Calculated properties

PET-OMAD-S (machine-learned potential) run on HfWSiPd (space group #47) finished: VRH shear modulus G = 80.78 GPa, Hill Young's modulus EH = 212.8 GPa, ν_VRH = 0.318, longitudinal wave velocity of the polycrystalline aggregate = 4.779 km/s, vt (polycrystal) = 2.471 km/s, elastic Debye temperature θD = 329.7 K
MACE-MPA-0 (machine-learned potential) run on AuMn (space group #221) (remark: not the ground state) finished: VRH shear modulus G = 23.29 GPa, Hill Young's modulus EH = 65.41 GPa, stiffness matrix element C11 = 118.8 GPa, stiffness matrix element C12 = 111.6 GPa, stiffness matrix element C44 = 61.60 GPa, ν_VRH = 0.404
SevenNet-0 (machine-learned potential) run on HfW2MoN2 (space group P4mm) finished: VRH shear modulus G = 81.82 GPa, Hill Young's modulus EH = 223.2 GPa, stiffness matrix element C11 = 335.8 GPa, stiffness matrix element C12 = 245.4 GPa, stiffness matrix element C13 = 220.2 GPa, stiffness matrix element C33 = 423.7 GPa
PET-OMat-S (machine-learned potential) run on In2GaSb2As (space group #156) finished: VRH shear modulus G = 19.93 GPa, Hill Young's modulus EH = 51.28 GPa, stiffness matrix element C11 = 65.30 GPa, stiffness matrix element C12 = 29.29 GPa, stiffness matrix element C13 = 21.71 GPa, stiffness matrix element C33 = 85.08 GPa
PET-OMAD-S (machine-learned potential) run on Nb3VC2N2 (space group #160) finished: VRH shear modulus G = 127.5 GPa, Hill Young's modulus EH = 333.3 GPa, stiffness matrix element C11 = 455.3 GPa, stiffness matrix element C12 = 175.0 GPa, stiffness matrix element C13 = 229.3 GPa, stiffness matrix element C33 = 410.6 GPa
GFN1-xTB (tight binding) run on In5ScN6 (space group #157), constrained to the In5AlN6 lattice finished: VRH shear modulus G = 27.57 GPa, Hill Young's modulus EH = 70.11 GPa, stiffness matrix element C11 = 98.48 GPa, stiffness matrix element C12 = 36.66 GPa, stiffness matrix element C13 = 22.37 GPa, stiffness matrix element C33 = 101.5 GPa
PET-OMat-S (machine-learned potential) run on K3RbNa4Se4 (space group #215) finished: VRH shear modulus G = 3.00 GPa, Hill Young's modulus EH = 8.56 GPa, stiffness matrix element C11 = 35.16 GPa, stiffness matrix element C12 = 11.71 GPa, stiffness matrix element C44 = 0.59 GPa
PBEsol run on GeSi7 (space group Pm), on the lattice of SnSi7 finished: VRH shear modulus G = 57.27 GPa, Hill Young's modulus EH = 134.8 GPa, ν_VRH = 0.177, longitudinal wave velocity of the polycrystalline aggregate = 7.500 km/s, vt (polycrystal) = 4.698 km/s
PET-OMat-S (machine-learned potential) run on ScNbNi2 (space group #6) finished: VRH shear modulus G = 36.95 GPa, Hill Young's modulus EH = 101.8 GPa, ν_VRH = 0.378, longitudinal wave velocity of the polycrystalline aggregate = 5.216 km/s, vt (polycrystal) = 2.314 km/s, elastic Debye temperature θD = 312.8 K
PET-OMat-S (machine-learned potential) run on Fe3Co2Ni (space group #123) finished: VRH shear modulus G = 51.70 GPa, Hill Young's modulus EH = 140.5 GPa, stiffness matrix element C11 = 187.8 GPa, stiffness matrix element C12 = 147.2 GPa, stiffness matrix element C13 = 159.0 GPa, stiffness matrix element C33 = 190.8 GPa
PET-OMat-S (machine-learned potential) run on WCoNi2Si8 (space group P4mm) finished: VRH shear modulus G = 73.21 GPa, Hill Young's modulus EH = 191.3 GPa, stiffness matrix element C11 = 243.5 GPa, stiffness matrix element C12 = 109.0 GPa, stiffness matrix element C13 = 136.0 GPa, stiffness matrix element C33 = 232.6 GPa
PET-OMat-S (machine-learned potential) run on CoCu2Ag3In6 (space group #10) finished: VRH shear modulus G = 20.76 GPa, Hill Young's modulus EH = 56.64 GPa, ν_VRH = 0.364, longitudinal wave velocity of the polycrystalline aggregate = 3.506 km/s, vt (polycrystal) = 1.621 km/s, elastic Debye temperature θD = 197.1 K
SevenNet-l3i5 (machine-learned potential) run on Ti2MnRu (space group #123) finished: VRH shear modulus G = 31.53 GPa, Hill Young's modulus EH = 89.28 GPa, stiffness matrix element C11 = 236.3 GPa, stiffness matrix element C12 = 141.7 GPa, stiffness matrix element C13 = 147.2 GPa, stiffness matrix element C33 = 248.7 GPa
optB88-vdW run on Li4AuCuSb2 (space group #160) finished: VRH shear modulus G = 25.22 GPa, Hill Young's modulus EH = 65.46 GPa, stiffness matrix element C11 = 104.1 GPa, stiffness matrix element C12 = 34.83 GPa, stiffness matrix element C13 = 21.68 GPa, stiffness matrix element C33 = 121.8 GPa
PET-OMat-S (machine-learned potential) run on TiTaC2 (space group #123) finished: VRH shear modulus G = 187.1 GPa, Hill Young's modulus EH = 459.3 GPa, stiffness matrix element C11 = 524.1 GPa, stiffness matrix element C12 = 192.9 GPa, stiffness matrix element C13 = 123.5 GPa, stiffness matrix element C33 = 601.2 GPa
SevenNet-0 (machine-learned potential) run on In3Br2I (space group #187) finished: VRH shear modulus G = 3.65 GPa, Hill Young's modulus EH = 9.95 GPa, stiffness matrix element C11 = 12.89 GPa, stiffness matrix element C12 = 8.33 GPa, stiffness matrix element C13 = 12.17 GPa, stiffness matrix element C33 = 32.77 GPa
PET-OMat-S+D3(BJ) (machine-learned potential) run on HfVCl8 (space group P2) finished: VRH shear modulus G = 5.38 GPa, Hill Young's modulus EH = 14.04 GPa, ν_VRH = 0.304
Stillinger-Weber (force field) run on 2H-ZnS finished: VRH shear modulus G = 22.23 GPa, Hill Young's modulus EH = 61.01 GPa, stiffness matrix element C11 = 111.0 GPa, stiffness matrix element C12 = 64.79 GPa, stiffness matrix element C13 = 63.17 GPa, stiffness matrix element C33 = 111.5 GPa; vs measured: shear modulus 33.3 GPa (single crystal), Young's modulus 87.3 GPa (single crystal), C11 124 GPa (single crystal, ultrasonic), C12 66.3 GPa, C13 45 GPa (wurtzite (2H), single crystal, 298 K), C33 140 GPa (single crystal, ultrasonic)
PBEsol run on CaSiO3 (space group #221), constrained to the PbSiO3 lattice finished: VRH shear modulus G = 112.7 GPa, Hill Young's modulus EH = 267.1 GPa, stiffness matrix element C11 = 224.4 GPa, stiffness matrix element C12 = 99.71 GPa, stiffness matrix element C44 = 167.4 GPa
PW91 run on R8 Si (space group #148) (remark: doubtful) finished: VRH shear modulus G = 61.99 GPa, Hill Young's modulus EH = 148.0 GPa, ν_VRH = 0.194, hardness (Vickers, empirical estimate) = 9.360 GPa, longitudinal wave velocity of the polycrystalline aggregate = 7.996 km/s, vt (polycrystal) = 4.928 km/s; vs measured: Si (Fd-3m): shear modulus 67 GPa (polycrystal, 298 K), Young's modulus 162 GPa, microindentation hardness 11.27 GPa, longitudinal speed of sound 8.43 km/s (approximate, anisotropic), transverse speed of sound 5.84 km/s (approximate, anisotropic); Si (diamond cubic, Fd-3m): Poisson's ratio 0.28 (300 K, (100) orientation)
MACE-MPA-0 (machine-learned potential) run on MgZnO2 (space group #166) finished: VRH shear modulus G = 76.31 GPa, Hill Young's modulus EH = 197.6 GPa, total-energy difference E − E_Pmn21 = 37.96 meV/atom
PET-OMat-S (machine-learned potential) run on PtNiSn2 (space group P-3m1) finished: VRH shear modulus G = 42.30 GPa, Hill Young's modulus EH = 113.1 GPa, stiffness matrix element C11 = 152.5 GPa, stiffness matrix element C12 = 102.8 GPa, stiffness matrix element C13 = 82.19 GPa, stiffness matrix element C33 = 208.2 GPa
PBE run on Li6O2ClBr (space group #123) finished: VRH shear modulus G = 37.20 GPa, Hill Young's modulus EH = 89.90 GPa, stiffness matrix element C11 = 88.99 GPa, stiffness matrix element C12 = 33.03 GPa, stiffness matrix element C13 = 32.34 GPa
PET-OMAD-S (machine-learned potential) run on Al6N5P (space group #156) finished: VRH shear modulus G = 85.99 GPa, Hill Young's modulus EH = 218.9 GPa, stiffness matrix element C11 = 269.1 GPa, stiffness matrix element C12 = 100.8 GPa, stiffness matrix element C13 = 99.90 GPa, stiffness matrix element C33 = 307.4 GPa